First-principles data

When trigonal Mg2NiO3 (space group P-3m1, trigonal) is calculated with BEEF-vdW, the total magnetic moment per atom is 0.33 μB per atom.

We ran MGGAC on triclinic MnAsSe4 (space group P-1, triclinic) and found that its total magnetic moment per atom is 0.40 μB per atom.

We ran r2SCAN on hexagonal FeGe (biaxially strained by -3% in the (10-10) plane) and found that its total magnetic moment per atom is 1.04 μB per atom. As measured, FeGe (P213) has a net moment of 0.5 μB/atom (on a bulk sample).

We ran LDA on cubic NaCeOsH6 (space group F-43m, cubic) (at 8 GPa) and found that its total magnetic moment per atom is 0.11 μB per atom.

When In2PdNi (space group P4/mmm) (on the lattice of Mg2PdNi) is calculated with PBEsol, the total magnetic moment per atom is 0.00 μB per atom.

When monoclinic Zr2CrMn2Fe (space group C2/m, monoclinic) is calculated with PBEsol (remark: doubtful), the total magnetic moment per atom is 0.44 μB per atom.

When rhombohedral RbMoF6 (space group R-3, rhombohedral) is calculated with r2SCAN+SOC, the total magnetic moment per atom is 0.12 μB per atom.

When monoclinic Cu3AuF8 (space group C2/m, monoclinic) is calculated with r2SCAN+rVV10 (remark: not the ground state), the total magnetic moment per atom is 0.17 μB per atom.

When tetragonal V2MnIr3 (space group P4/mmm, tetragonal) is calculated with HISS, the total magnetic moment per atom is 1.34 μB per atom.

We ran PBEsol on Co2Ge2STe3 (space group R3m) (on the lattice of Sn2Ge2STe3) and found that its total magnetic moment per atom is 0.09 μB per atom.

We ran LDA on tetragonal PtCoNi2Si2 (space group P4mm, tetragonal) (using the PtPdNi2Si2 cell parameters) and found that its total magnetic moment per atom is 0.02 μB per atom.

We ran SCAN on Mn3Al2Sn (space group P-3m1) and found that its total magnetic moment per atom is 1.61 μB per atom.

We ran HSE06 on orthorhombic VAg2 (space group Cmcm, orthorhombic) (remark: not the ground state; doubtful: the cell isn't fully relaxed) and found that its total magnetic moment per atom is 1.00 μB per atom.

When monoclinic NiC2N2S2 (space group C2/m, monoclinic) is calculated with rVV10, the total magnetic moment per atom is 0.29 μB per atom.

When double perovskite Ba2HoSbO6 is calculated with r2SCAN+SOC (remark: not the ground state), the total magnetic moment per atom is 0.39 μB per atom.

We ran r2SCAN on tetragonal Na2MnSnTe4 (space group P-4, tetragonal) (remark: doubtful: it relaxed to a cell whose proportions differ from the given one's by over 8%) and found that its total magnetic moment per atom is 0.00 μB per atom.

We ran PBEsol+SOC on trigonal Ni9CdIn2 (space group P-3m1, trigonal) (using the Pt9CdIn2 cell parameters) and found that its total magnetic moment per atom is 0.25 μB per atom.

We ran PBEsol on cubic Co3Ni (space group Pm-3m, cubic) and found that its total magnetic moment per atom is 1.39 μB per atom.

We ran PBEsol on spinel MgV2O4 (under uniaxial strain of +1.6% in the [001] direction, other dimensions fixed) (remark: not the ground state) and found that its total magnetic moment per atom is 0.55 μB per atom.

When LaEuPd6Au4 (space group Immm) is calculated with r2SCAN, the total magnetic moment per atom is 0.57 μB per atom.

We ran r2SCAN on monoclinic NiNb2O6 (space group C2/m, monoclinic) and found that its total magnetic moment per atom is 0.22 μB per atom.

When ScMnAsO (space group P4/nmm) is calculated with HSE06, the total magnetic moment per atom is 1.18 μB per atom.

We ran HSE06 on Heusler NbCo2Al (biaxially strained by +0.8% in the (001) plane) and found that its total magnetic moment per atom is 0.53 μB per atom. When unstrained NbCo2Al (L2_1, Fm-3m) is measured, the saturation moment per atom is 0.338 μB.

We ran PBEsol+SOC on Fe2CoPtNi2 (space group P4mm) (-1.6% biaxial strain in the (110) plane) and found that its total magnetic moment per atom is 1.44 μB per atom.